Calculated properties

ilmenite CoTiO$_3$ / DFT (PBE) / largest local spin magnetic moment μ$_{spin}$: 2.545 μ_B; vs experiment: ordered moment 3.08 μB (ilmenite, for Co, 1.5 K, neutron powder diffraction)